First-principles data

V4Cr2Co3O18 (P-1) by PBE+U -> lattice constant a 4.810 Å, lattice constant b 7.162 Å, lattice constant c 8.993 Å
ThRh2 (P6_3/mmc), under 1.5 GPa by r2SCAN+SOC -> computed band gap 0.00 eV
Rb2CsScF6 (I4/m) by DFT (LDA) -> mean electron effective mass 0.50 m_e
NbSe2, sheet, +1.2% uniaxial strain in its plane, at right angles to a shortest lattice vector by PET-MAD-S 1.6 (machine-learned potential) -> energy relative to the unstrained cell 0.885 meV/atom, uniaxial stress, positive in tension 0.644 N/m
CsBaI3 (Pnma) by DFT-PBEsol -> density 4.477 g/cm³, mean distance to the nearest neighbour 3.494 Å, lattice constant a 9.089 Å, lattice constant b 5.249 Å, lattice constant c 20.24 Å, mean distance from the Ba site to its 6 nearest neighbours 3.477 Å; vs measured: CsBaI3 (phase not stated): density = 4.8 g/cm³ (single crystal, Eu-doped)
CoSnH3 (Cmcm) by DFT (LDA) (remark: doubtful: it includes the strain energy of another functional's geometry) -> formation energy 0.05 eV/atom
In6Sn (C2/m) by DFT-PBE (remark: doubtful: the k-mesh, or the interpolation on it, may be too coarse) -> density of states within about 0.2 eV of the Fermi level 0.437 states/eV per atom
RhPt2Pd2Au3 (P2/m), -2% (001) biaxial strain by DFT-PBE -> volume 15.8 Å³/atom
Ge2As2Te5 (P-3m1) by rSCAN (remark: doubtful: the gap is so narrow that the bands may be inverted) -> mean electron effective mass 0.06 m_e
AgNiSbCl (R3m) by DFT-PBEsol -> density of states within about 0.2 eV of the Fermi level 0.559 states/eV per atom, mean Fermi velocity 3.394 10⁵ m/s
Ca2PH (P-6m2), at 6 GPa by GW (G0W0@PBE) -> computed smallest direct gap 3.010 eV
zinc-blende SiGe, +1% uniaxial strain parallel to [111] by DFT-PBEsol -> lowest optical phonon at the zone centre (negative if imaginary) 404.2 cm⁻¹
InGaAl2N4 (P3m1), +1% axial strain along [1-100] at fixed cross-section by PET-OMAD-S (machine-learned potential) -> energy relative to the unstrained cell 1.051 meV/atom, uniaxial stress, positive in tension 2.849 GPa
Sn3SiO8 (R-3) by DFT-PBEsol -> mean electron effective mass 0.17 m_e
Li7AgO4 (P-43m), on the lattice of NaLi7O4 by HSE06@PBE -> computed smallest direct gap 4.250 eV
SrPbHf2O6 (Pmm2) by LAK (remark: doubtful) -> hole mass (harmonic mean over directions) 1.755 m_e
HfZrBi2Br2, isolated sheet by PET-MAD-S 1.6 (machine-learned potential) -> formation energy -0.72 eV/atom
NaLiV2O6 (C2/c) by PBE+U -> volume 14.4 Å³/atom; vs measured: volume = 13.27 Å³/atom (diffraction)
CaZrO2S (P4/mmm) by revPBE -> computed band gap 1.97 eV
Ti3Se4Te2 (P-3m1) by rev-vdW-DF2 -> density of states within about 0.2 eV of the Fermi level 0.402 states/eV per atom
WMo3S4Se4 (P3m1), +5.4% shear strain between [11-20] and [1-100] by PBE+D3(BJ) (remark: doubtful: the gap is so narrow that the bands may be inverted) -> hole mass (harmonic mean over directions) 1.159 m_e
PdNi9Al2 (P4/mmm), -3% (001) biaxial strain, out-of-plane dimension fixed by EAM (force field) -> energy relative to the unstrained cell 22.17 meV/atom, mean in-plane stress, positive in tension -10.85 GPa
Sc5AlIn2N8 (P2), -1.5% biaxial strain in the (001) plane by DFT-PBE -> hole mass (harmonic mean over directions) 0.519 m_e
BaMnPb2 (I4/mmm) by DFT-PBEsol -> density of states within about 0.2 eV of the Fermi level 0.754 states/eV per atom, largest spin moment on one atom 3.584 μB